{"formula": "β-Si3N4", "sg": "P63/m", "xc": "non-SCC DFTB (tight binding)", "volume [Å³ per atom]": 10.5, "observed": "volume 10.39 Å³/atom (200 K, diffraction)"}
{"formula": "PbSnSeTe", "sg": "R3m, rhombohedral", "xc": "GGA-PBE", "volume [Å³ per atom]": 31.3}
{"formula": "8H-zinc sulphide", "xc": "GGA-PBE", "volume [Å³ per atom]": 20.2, "observed": "volume 19.71 Å³/atom (8-layer polytype, diffraction)"}
{"formula": "ScTlS2", "sg": "P63/mmc, hexagonal", "xc": "r2SCAN meta-GGA", "volume [Å³ per atom]": 23.3}
{"formula": "SnGe4Si", "sg": "P3m1, trigonal", "xc": "GFN1-xTB (tight binding)", "volume [Å³ per atom]": 25.1}
{"formula": "AlB2-type titanium diboride", "sg": "P6/mmm, hexagonal", "case": "-2% isotropic strain within the (11-20) plane", "xc": "RPBE", "volume [Å³ per atom]": 8.4, "observed": "unstrained TiB2 (P6/mmm): volume 8.55 Å³/atom (diffraction)"}
{"formula": "HfNb2N3", "sg": "P4/mmm", "case": "at 6 GPa", "xc": "AM05", "volume [Å³ per atom]": 10.6}
{"formula": "Sr2SnZrO6", "sg": "Pmm2, orthorhombic", "case": "P = 8 GPa", "xc": "GGA-PBEsol", "volume [Å³ per atom]": 13.2}
{"formula": "monoclinic CoGe", "sg": "C2/m", "case": "-1.2% biaxial strain in the (001) plane", "xc": "PET-OMAD-S (machine-learned potential)", "volume [Å³ per atom]": 12.6}
{"formula": "ThPd2H2", "sg": "P6/mmm, hexagonal", "xc": "DFT-LDA", "volume [Å³ per atom]": 13.0}
{"formula": "MnCoNi2", "sg": "Pmmm, orthorhombic", "case": "-3% [100] uniaxial strain", "xc": "SevenNet-l3i5 (machine-learned potential)", "volume [Å³ per atom]": 11.1}
{"formula": "Pb4SnSe5", "sg": "I4/mmm", "case": "+3% biaxial strain in the (001) plane", "xc": "GGA-PBEsol", "volume [Å³ per atom]": 29.6}
{"formula": "HgZn3S2Te2", "sg": "P3m1, trigonal", "case": "-1% isotropic strain within the (0001) plane", "xc": "Stillinger-Weber (force field)", "volume [Å³ per atom]": 25.1}
{"formula": "PbHg2ZnTe4", "sg": "Pmm2", "case": "+1% biaxial strain in the (001) plane", "xc": "GGA-PBE", "volume [Å³ per atom]": 38.2}
{"formula": "ordered Bi2Se1.5Te1.5", "sg": "Pm, monoclinic", "case": "+1% isotropic strain within the (001) plane", "xc": "PBE+D3(BJ)", "volume [Å³ per atom]": 30.8}
{"formula": "TiNbSi4", "sg": "F222, orthorhombic", "xc": "GGA-PBE", "volume [Å³ per atom]": 14.5}
{"formula": "ZrMoS4", "sg": "P2/m, monoclinic", "case": "P = 8 GPa", "xc": "rev-vdW-DF2", "volume [Å³ per atom]": 17.1}
{"formula": "Ta3CN2", "sg": "Amm2, orthorhombic", "case": "+2.25% [010] uniaxial strain", "xc": "GGA-PBE", "volume [Å³ per atom]": 11.8}
{"formula": "V3WO8", "sg": "Cmmm, orthorhombic", "xc": "GGA-PBEsol", "volume [Å³ per atom]": 10.1}
{"formula": "wurtzite boron phosphide", "xc": "PET-OMat-S (machine-learned potential)", "volume [Å³ per atom]": 11.8, "observed": "BP (F-43m): volume 11.68 Å³/atom (diffraction)"}
{"formula": "ordered Ga0.75Al0.25Sb", "sg": "P3m1, trigonal", "xc": "GGA-PBEsol", "volume [Å³ per atom]": 28.7}
{"formula": "LiCuHBr", "sg": "P3m1, trigonal", "xc": "GGA-PBEsol", "volume [Å³ per atom]": 14.4}
{"formula": "MoReS2Se2", "sg": "P-6m2, hexagonal", "case": "+0.75% [11-20] uniaxial strain", "xc": "PBE+D3(BJ)", "volume [Å³ per atom]": 18.0}
{"formula": "ordered Sn0.2Si0.8", "sg": "R-3m, rhombohedral", "case": "-2.4% isotropic strain within the (10-10) plane", "xc": "PET-OMat-S (machine-learned potential)", "volume [Å³ per atom]": 22.4}
{"formula": "AgCu2In", "sg": "F-43m, cubic", "xc": "GGA-PBE", "volume [Å³ per atom]": 16.1}
{"formula": "ordered Si0.5Ge2.5N4", "sg": "Pm, monoclinic", "case": "+1.6% isotropic strain within the (001) plane", "xc": "GGA-PBE", "volume [Å³ per atom]": 12.7}
{"formula": "Rb2PtH6", "sg": "Fm-3m, cubic", "xc": "vdW-DF", "volume [Å³ per atom]": 18.1}
{"formula": "RbV2O5", "sg": "Pmmn, orthorhombic", "xc": "GGA-PBEsol", "volume [Å³ per atom]": 15.4}
{"formula": "La2YLuO6", "sg": "P3m1", "case": "+1% uniaxial strain along [0001]", "xc": "MACE-MPA-0 (machine-learned potential)", "volume [Å³ per atom]": 15.1}
{"formula": "ordered Sn0.25Si0.25Ge0.5", "sg": "Cm, monoclinic", "case": "+2% isotropic strain within the (001) plane", "xc": "WC", "volume [Å³ per atom]": 25.8}
{"formula": "Fe2CoPdB2", "sg": "Cm", "xc": "GGA-PBEsol", "volume [Å³ per atom]": 9.5}
{"formula": "WVN2", "sg": "P4/mmm, tetragonal", "xc": "SevenNet-l3i5 (machine-learned potential)", "volume [Å³ per atom]": 9.6}